Simulation summary

H5NiTi4 (I-4m2) | DFT (r2SCAN) | frequency of the highest optical mode at q = 0 neglecting LO–TO splitting: 1402 cm-1 | lowest optical phonon frequency: 116 cm-1 | H vibrational wavenumber (in phase with its own images): 1266 cm-1
rock-salt BrK | r2SCAN+rVV10 | cell volume per atom: 35 Å3/atom; vs experiment: volume 35.94 Å³/atom (diffraction)
BiF7Ra2 (Cm) | DFT (r2SCAN) | low-frequency dielectric constant: 12
B6CrLaMo (Imm2) | DFT (r2SCAN) | net spin moment: 0.0 μB per atom
Zn2Al3Sb3Se2 (R3m) | hybrid DFT (HSE06) | net spin moment: 0.0 μB per atom
KCuZnS2 (I-4m2) | r2SCAN, of the electrons alone | birefringence Δn: 0.247 | real part of the refractive index: 2.246
HfIn4Pa2 (P4/mbm) | DFT (r2SCAN) | spin polarization of the current (negative for minority spin): 0.0 % | lowest Drude plasma frequency in any crystal direction: 2.12 eV | maximum directional plasma frequency ωp,max: 3.44 eV | ρλ figure of merit: 21.1 10⁻¹⁶ Ω m² | (ρλ)_min (best transport axis): 14.4 10⁻¹⁶ Ω m² | resistivity × electron MFP, worst axis: 27.4 10⁻¹⁶ Ω m²
AsRuTa (F-43m) | DFT (PBEsol) | high-frequency dielectric constant ε∞: 19.98 | min ω_opt(Γ): 180 cm-1 | highest zone-centre phonon wavenumber with the longitudinal-optical (LO) correction: 303 cm-1 | average Ru BEC: -6.95 e | greatest of the three principal refractive indices: 4.47